HSE06 gives rhombohedral EuOH in No. 166 (-3% (0001) biaxial strain) a calculated E_gap of 2.49 eV.
PBEsol predicts that rhombohedral InGa3P2As2 in No. 160 (strained +1.12% in shear between [0001] and [1-100]) (remark: without LO-TO splitting) has a top zone-centre optical mode of 357 1/cm.
MACE-MPA-0+D3(BJ) (machine-learned potential) gives tetragonal Cd2SiGeN4 in No. 82 a V/N of 12.5 Å3/atom.
r²SCAN gives AuAgCl6 in R-3 (-1.5% biaxial strain in the (0001) plane) a V/N of 23.9 Å3/atom.
PBEsol predicts that rhombohedral Al5As3P2 in No. 160 has a lowest zone-center optical phonon frequency (negative if imaginary) of 53.39 1/cm.
PBEsol gives tetragonal CaIn2Se4 in No. 97 an effective mass of electrons of 0.19 m_0.
HSE06 gives WMoN2 in P3m1 a V/N of 11.5 Å3/atom.
HISS gives hexagonal ZrGa2 in No. 191 (remark: without LO-TO splitting) a top zone-centre optical mode of 310 1/cm.
r2SCAN+rVV10+SOC gives trigonal Ga6N2P3As in No. 156 an electronic density of states near the Fermi level (within about 0.4 eV) of 0.047 states/eV per atom.
HSE06 gives tetragonal WMoGa in No. 107 (lattice fixed to that of TaMoGa) an electronic density of states near the Fermi level (within about 0.2 eV) of 0.647 states/eV per atom and an average electron speed at the Fermi level of 4.900 10⁵ m/s.
PET-OMat-S (machine-learned potential) gives trigonal Cd2HgSTe2 in No. 156 a C44 of 12.71 GPa, a νH of 0.334, a longitudinal sound speed in the polycrystalline material of 3.075 km/s, a polycrystalline transverse sound velocity of 1.534 km/s and a Debye temperature from elastic constants of 159.8 K.
LDA gives hexagonal PbO in No. 194 a V/N of 16.4 Å3/atom. Experiment gives PbO (P4/nmm) a volume of 19.68 Å³/atom (77 K, diffraction).